Calculated properties

[HSE06] zircon-type LuVO4 (space group I41/amd): V/N = 12.8 Å3/atom [measured: volume = 12.80 Å³/atom (298 K, diffraction)]